According to DFT-PBEsol, Mo2CrN3 in R-3 has a lattice constant a of 4.835 angstrom, a c of 16.37 angstrom, a crystallographic density Dx of 8.595 g/cm³ and a mean nearest-neighbour distance of 2.070 angstrom. At the MACE-MPA-0 (machine-learned potential) level, KLaSn2O6 in Fm-3m shows an atomic volume of 13.7 Å3/atom. At the DFT (LDA) level, TiCo in Pm-3m (remark: doubtful: it includes the strain energy of another functional's geometry) shows a ΔE (vs. P-6m2 phase) of -363.3 meV/atom. At the DFT-PBE level, calcium oxide shows a bulk elastic modulus of 110 GPa. In experiments on it, the bulk modulus is 114 GPa (298 K, crystalline). At the PET-OMAD-S (machine-learned potential) level, orthorhombic zinc germanium nitride in Pna2_1 (under biaxial strain of -1.5% in the (001) plane) shows an atomic volume of 11.1 Å3/atom. As measured, unstrained ZnGeN2 (Pna21) has a volume of 11.40 Å³/atom (diffraction). At the DFT (r2SCAN) level, GaScBN3 in P3m1 shows a calculated band gap Eg of 2.50 eV. At the DFT-PBE level, PtNiAgCu5 in Pmm2 (+1.5% axial strain in the [001] direction) shows an average DOS within approximately ±0.2 eV of the Fermi level of 0.478 states/eV per atom, a strain-induced change in total energy of 0.306 meV/atom and a stress along the uniaxial loading direction (positive for tension) of 0.730 GPa. At the DFT-PBEsol level, AuCu3-type YTl3 in Pm-3m shows a crystallographic density Dx of 11.39 g/cm³, a mean nearest-neighbour distance of 3.308 angstrom, a lattice constant a of 4.678 angstrom and a ⟨dNN⟩ (Tl site, 12-fold coordination) of 3.308 angstrom. In the lab, it shows a = 4.678 Å (experimental value quoted from Havinga et al. 1970). According to r2SCAN+D4, Ag3In5 in Amm2 (remark: doubtful) has an average DOS within approximately ±0.2 eV of the Fermi level of 0.274 states/eV per atom. According to SevenNet-0 (machine-learned potential), Ba3Mg2CdB3O9F3 in R3 has an enthalpy of formation of -2.82 eV/atom. At the DFT (LDA) level, CdSe2O5 in C2/c shows a calculated minimum vertical band gap of 3.213 eV. At the DFT-PBEsol level, Ti2SiGe in Pmmm (-1.5% biaxial (001) strain at constant perpendicular cell length) shows an average DOS within approximately ±0.2 eV of the Fermi level of 0.583 states/eV per atom, a strain-induced change in total energy of 9.049 meV/atom and an avg. in-plane stress (+ = tension) of -5.856 GPa. At the DFT-PBE level, YSi2TaO8 in I-4m2 shows an elastic Debye temperature θD of 610.8 K. At the DFT-PBEsol level, Pb2HfTiO6 in Pmm2 shows an enthalpy of formation of -2.47 eV/atom. According to PET-OMat-S (machine-learned potential), Mn3Ru3AsP2 in P-6 has a bulk elastic modulus of 172 GPa. At the RPBE level, beta-copper(I) chloride shows an average electron effective mass of 0.25 m0. In the lab, CuCl (cubic (Td), F-43m) shows an electron mass of 0.4 m_e (single crystal). According to r2SCAN+rVV10, B1 zirconium carbide has a bulk elastic modulus of 234 GPa. Experiment gives ZrC (Fm-3m) a bulk modulus of 206 GPa (298 K). According to DFT-PBEsol, Pt2In3Ga in P-4m2 (at 1.5 GPa) has an atomic volume of 20.3 Å3/atom. At the GLLB-SC level, calcium zirconate in P3m1 (under biaxial strain of -1% in the (0001) plane) shows a calculated minimum vertical band gap of 6.535 eV. According to SevenNet-0 (machine-learned potential), Si3C in P-4m2 (under biaxial strain of +1.2% in the (001) plane) (remark: doubtful: it relaxed to a cell whose proportions differ from the given one's by over 8%) has a min. optical phonon freq. at Γ (imag. as negative) of 223.5 cm^-1. According to DFT-PBEsol, Ga4SbP3 in P-43m (at the lattice parameters of Ga4AsP3) has a calculated minimum vertical band gap of 0.314 eV. According to DFT (r2SCAN), Cu2AgSn in Fm-3m (shear strain of +4.5% between the [110] and [001] directions) has a mean nearest-neighbour distance of 2.669 angstrom, a shortest Cu–neighbor distance in the first coordination shell of 2.667 angstrom and a first-shell Cu bond distance (max.) of 2.796 angstrom. At the DFT-PBE level, In3Ga3Al2N8 in P3m1 shows a hole conductivity effective mass (directional harmonic mean) of 0.371 m0. According to revTPSS, rock-salt lead telluride has a Hill-averaged Poisson ratio of 0.252, a longitudinal sound velocity vl (polycrystalline) of 3.063 km s⁻¹, a transverse sound velocity vt of the polycrystalline aggregate of 1.763 km s⁻¹ and an elastic Debye temperature θD of 179.7 K. Experimentally, it has a Poisson's ratio of 0.27 (cubic, polycrystal, 293 K), a longitudinal speed of sound of 2.91 km/s (300 K, ultrasonic pulse-echo), a transverse speed of sound of 1600 m/s (NaCl type) and a Debye temperature of 176.7 K (rock salt, 0 K, from elastic constants, ultrasonic wave velocity). According to DFT-PBEsol, HZO in P2_1/c (remark: doubtful: it includes the strain energy of another functional's geometry) has a ΔE (vs. C2/m phase) of 5.85 meV/atom. According to DFT (LDA), NaAg3S2 in Fd-3m (remark: doubtful) has an average high-frequency dielectric constant of 8.815 and a zero-frequency electronic refractive index (directional average) of 2.969. According to PET-OMAD-S (machine-learned potential), Ti5Nb in Pmm2 has a min. optical phonon freq. at Γ (imag. as negative) of -91.19 cm^-1. According to rev-vdW-DF2, B2NP in P-6m2 has a calculated minimum vertical band gap of 0.565 eV. At the DFT (r2SCAN) level, B2 IrGa (at the lattice parameters of IrAl) (remark: doubtful: differences from other cells or methods may come from unequal k-meshes, smearings or other settings) shows a bulk elastic modulus of 291 GPa. At the DFT-PBEsol level, HfFeSe in F-43m (+2.4% uniaxial strain along [111]) shows a calculated band gap Eg of 0.00 eV. According to MACE-MPA-0 (machine-learned potential), MgZn5O6 in R3 (under biaxial strain of -1% in the (0001) plane) has an atomic volume of 12.2 Å3/atom. According to PBE+D3(BJ), Ca2CuSbO4 in P4/mmm has an average DOS within approximately ±0.2 eV of the Fermi level of 0.221 states/eV per atom.